{"compound": "BiMn2Cl", "space_group": "P4mm", "method": "RPBE", "largest spin moment on one atom [μB]": 3.389}
{"compound": "TaCrTe4", "space_group": "P2/m", "system": "spins ferromagnetic", "method": "HSE06", "largest spin moment on one atom [μB]": 3.270}
{"compound": "VCr3Li2O8", "space_group": "C2/m", "method": "r2SCAN", "largest spin moment on one atom [μB]": 2.820}
{"compound": "ZrMnO3", "space_group": "R-3", "system": "-0.8% uniaxial strain along [1-100]", "method": "PBE", "largest spin moment on one atom [μB]": 4.396}
{"compound": "CrPO4", "system": "2D sheet", "method": "HSE06", "largest spin moment on one atom [μB]": 2.512}
{"compound": "spinel CuGa2O4", "space_group": "Fd-3m", "method": "MS2", "remark": "not the ground state", "largest spin moment on one atom [μB]": 0.648}
{"compound": "SrCaFeNbO6", "space_group": "F-43m", "method": "HSE06", "remark": "not the ground state", "largest spin moment on one atom [μB]": 4.060}
{"compound": "RuNbO4", "space_group": "Cmmm", "system": "at 15 GPa", "method": "PBE", "remark": "doubtful", "largest spin moment on one atom [μB]": 0.026}
{"compound": "V2In4O7", "space_group": "P-3m1", "method": "r2SCAN", "largest spin moment on one atom [μB]": 0.000}
{"compound": "FeMnAg2O3", "space_group": "P2_12_12_1", "method": "r2SCAN", "largest spin moment on one atom [μB]": 4.420}
{"compound": "Mn2SrBaO6", "space_group": "P-6m2", "system": "spins alternating (0001) planes", "method": "PBE", "largest spin moment on one atom [μB]": 2.245, "energy relative to the ferromagnetic start [meV per Mn atom]": -257.6}
{"compound": "Ga3NiKO6", "space_group": "P-1", "method": "PBE+U", "largest spin moment on one atom [μB]": 1.800}
{"compound": "AgEuSi2", "space_group": "I4_1/amd", "method": "PBE+U", "largest spin moment on one atom [μB]": 6.700}
{"compound": "PbVO3", "space_group": "P4mm", "system": "spins alternating (110) planes", "method": "r2SCAN", "largest spin moment on one atom [μB]": 0.979}
{"compound": "TiMnO3-I", "system": "on the lattice of ZnTiO3", "method": "r2SCAN", "largest spin moment on one atom [μB]": 4.419, "lab value": "unstrained TiMnO3 (R-3): ordered moment = 4.529 μB (for Mn, 5 K, neutron powder diffraction)"}
{"compound": "Zn3Ni9O16", "space_group": "C2", "method": "PBE+U", "largest spin moment on one atom [μB]": 1.790}
{"compound": "VMoSe4", "space_group": "P-6m2", "method": "vdW-DF-cx", "largest spin moment on one atom [μB]": 0.928}
{"compound": "FeKSe2", "space_group": "C2/c", "method": "r2SCAN", "largest spin moment on one atom [μB]": 3.178, "lab value": "ordered moment = 3 μB (powder, for Fe, neutron diffraction)"}
{"compound": "IrRuNa4O6", "space_group": "C2", "system": "at 4 GPa", "method": "PBE", "largest spin moment on one atom [μB]": 1.506}
{"compound": "Al3NiGd", "space_group": "Pnma", "method": "PBE+U", "largest spin moment on one atom [μB]": 6.950}
{"compound": "Hf3Co2Ge", "space_group": "Fd-3m", "method": "PBE", "largest spin moment on one atom [μB]": 0.000}
{"compound": "Mn2MgSe3", "space_group": "Cmcm", "system": "-1.5% biaxial strain in the (001) plane", "method": "PBE", "largest spin moment on one atom [μB]": 3.990, "energy relative to the unstrained cell [meV/atom]": 3.627, "mean in-plane stress, positive in tension [GPa]": -1.902}
{"compound": "MnPS3", "system": "2D sheet, +1.5% biaxial strain in its plane", "method": "PBE", "largest spin moment on one atom [μB]": 4.229, "energy relative to the unstrained cell [meV/atom]": 3.000, "mean in-plane stress, positive in tension [N/m]": 1.165}
{"compound": "H2CoSeO5", "space_group": "C2/c", "method": "HSE06", "largest spin moment on one atom [μB]": 2.745}
{"compound": "Mn8La3B6", "space_group": "Fmmm", "method": "PBE", "largest spin moment on one atom [μB]": 2.070}
{"compound": "Ni9BaSi4", "space_group": "I4/mcm", "method": "PBE", "largest spin moment on one atom [μB]": 0.000}
{"compound": "Sr3Mg2Gd2Sb6", "space_group": "Pbam", "method": "PBE+U", "largest spin moment on one atom [μB]": 6.920}
{"compound": "NiCo4Fe5", "space_group": "R-3m", "system": "+2.25% biaxial strain in the (0001) plane", "method": "PBEsol", "largest spin moment on one atom [μB]": 2.731, "mean in-plane stress, positive in tension [GPa]": 9.310}
{"compound": "CuNa2F4", "space_group": "P2_1/c", "system": "+3% uniaxial strain along [010]", "method": "PBE+D4", "largest spin moment on one atom [μB]": 0.761}
{"compound": "rhombohedral FeF3", "space_group": "R-3c", "system": "+3.38% shear strain between [11-20] and [1-100]", "method": "PBEsol", "largest spin moment on one atom [μB]": 4.004, "energy relative to the unstrained cell [meV/atom]": 1.972, "shear stress [GPa]": 1.400, "lab value": "unstrained FeF3 (rhombohedral, R-3c): ordered moment = 4.45 μB (for Fe, neutron diffraction)"}
{"compound": "MnBe3RbF9", "space_group": "P-6c2", "method": "PBE+U", "largest spin moment on one atom [μB]": 4.690}
{"compound": "CrLiS2", "space_group": "P-3m1", "method": "r2SCAN", "remark": "not the ground state", "largest spin moment on one atom [μB]": 3.000, "lab value": "ordered moment = 2.26 μB (for Cr, by neutron scattering)"}